Computed values

DFT (PBEsol) gives rhombohedral GaAl₄As₅ in R3m, no. 160 a theoretical band gap of 1.21 eV.

PBE+U gives orthorhombic Pb₂HfTiO₆ in Pmm2, no. 25 an effective mass of electrons of 0.32 m₀.

DFT (r2SCAN) gives hexagonal TaNbC₂ in P6̄m2, no. 187 (under +1.5% shear between [112̄0] and [11̄00]) a density of states N(E) averaged over approximately EF ± 0.2 eV of 0.769 states/eV per atom and a Fermi velocity averaged over the Fermi surface of 3.521 10⁵ m/s.

DFT (PBEsol) gives Mg3ZnSi2O8 in Pmc21 a formation enthalpy of -2.71 eV per atom.

SCAN predicts that tetragonal InGaSe₂ in P4/mmm, no. 123 has a mean atomic volume of 23.0 Å^3/atom.

DFT (PBEsol) gives ThTiB4 in Cmmm (on the lattice of ThVB4) a density of states N(E) averaged over approximately EF ± 0.4 eV of 0.330 states/eV per atom.

HSE06@PBE gives AlGa3B4N4P4 in P-6m2 a theoretical band gap of 0.59 eV.

DFT (PBE) gives HfZrO4 in Cmmm (+1% uniaxial strain along [001]) an E(ε) − E(0) of 1.355 meV atom⁻¹ and a uniaxial stress σ (positive in tension) of 3.496 GPa.

MACE-MPA-0 (machine-learned potential) gives tetragonal Pb₂SnTiO₆ in P4mm, no. 99 (biaxial ε∥ = +1%, (001) plane) an E(ε) − E(0) of 1.451 meV atom⁻¹ and an avg. in-plane stress (+ = tension) of 1.734 GPa.

PET-OMat-S (machine-learned potential) predicts that TaNbN2 in P-6m2 has an arithmetic mean of the Voigt and Reuss shear moduli of 217.6 GPa, an E_VRH of 535.7 GPa, a second-order elastic constant C11 of 615.0 GPa, a second-order elastic constant C12 of 192.8 GPa, a second-order elastic constant C13 of 151.3 GPa and a second-order elastic constant C33 of 770.8 GPa.

DFT (PBEsol) predicts that In2Si2O7 in C2/m (at 12 GPa) has a lattice parameter a of 6.529 angstrom, a lattice constant b of 8.352 angstrom, a lattice constant c of 4.634 angstrom, a density ρ of 5.335 g/cm^3, a mean nearest-neighbor separation of 1.700 angstrom and a shortest Si–neighbor distance in the first coordination shell of 1.606 angstrom. Measurements on In2Si2O7 (C2/m) find a = 6.626, b = 8.604, c = 4.707 Å (single crystal, 300 K, single-crystal X-ray diffraction, on the paper's own axes). Measurements on In2Si2O7 (C2/m) at ambient pressure find a density of 5112 kg/m³.

DFT (PBEsol) predicts that trigonal GeSi₃C₃Sn in P3m1, no. 156 (biaxial ε∥ = +1.5%, (0001) plane) (remark: doubtful) has an E(ε) − E(0) of 4.908 meV atom⁻¹.

DFT (r2SCAN) gives AgMnVO4 in Pnma a net magnetization of 0.00 μB/atom.

DFT (PBE) gives hexagonal Mo₄Mn₉As in P6₃/mmc, no. 194 a lattice parameter a of 7.565 angstrom and a lattice constant c of 8.270 angstrom.

DFT (PBEsol) predicts that monoclinic NbTi₃O₈ in P2/m, no. 10 has a formation enthalpy of -3.08 eV per atom.

PET-MAD-S 1.6 (machine-learned potential) predicts that hexagonal TiMoRu₆ in P6̄m2, no. 187 (biaxial ε∥ = -1.6%, (112̄0) plane) has a mean atomic volume of 13.8 Å^3/atom.

DFT (PBE) gives monoclinic LuAg₂FeO₄ in C2/m, no. 12 a lattice parameter a of 12.65 angstrom, a lattice constant b of 3.269 angstrom, a lattice constant c of 5.569 angstrom, a density ρ of 7.440 g/cm^3, a mean nearest-neighbor separation of 2.081 angstrom and a ∠(a, c) of the conventional cell of 98.28 deg.

MACE-MPA-0 (machine-learned potential) predicts that rhombohedral Ru₄CSi₃ in R3, no. 146 has a lowest zone-center optical phonon frequency (negative if imaginary) of 124.0 cm-1.

DFT (r2SCAN) predicts that IrCo3 in Pmm2 has a density of states N(E) averaged over approximately EF ± 0.2 eV of 0.799 states/eV per atom, a Fermi velocity averaged over the Fermi surface of 3.439 10⁵ m/s, a degree of spin polarisation around EF of -38.62 % and a largest local spin magnetic moment μ_spin of 2.042 Bohr magnetons.

DFT (LDA) predicts that rhombohedral TiPS₃ in R3̄, no. 148 (biaxial ε∥ = -2%, (0001) plane) has a net magnetization of 0.00 μB/atom.

DFT (PBE) gives cubic GaSb (biaxial ε∥ = +2%, (001) plane) (remark: without LO-TO splitting) a highest phonon wavenumber at q = 0 (without LO–TO splitting) of 205 cm-1. As measured, GaSb (F-43m) has a highest zone-centre phonon of 226 cm⁻¹ (by Raman scattering, on a bulk sample).

PET-OMat-S (machine-learned potential) predicts that rhombohedral Al₈BGe₅ in R3̄m, no. 166 has a second-order elastic constant C44 of 10.95 GPa, a VRH Poisson's ratio of 0.389, a polycrystalline longitudinal sound velocity of 4.889 km/s, a polycrystalline transverse sound velocity of 2.087 km/s and a Debye temperature from elastic constants of 255.4 K.

DFT (PBEsol) predicts that SiO2 in Fddd (+1% biaxial strain in the (001) plane, other dimensions held) has an effective mass of electrons of 0.52 m₀. When SiO2 (amorphous) is measured, the electron mass is 0.5 m_e (film, tunnelling effective mass, thermally grown thin oxide, Fowler-Nordheim tunnelling).

SevenNet-0 (machine-learned potential) gives cubic GeSi₇ in P4̄3m, no. 215 a mean atomic volume of 20.7 Å^3/atom.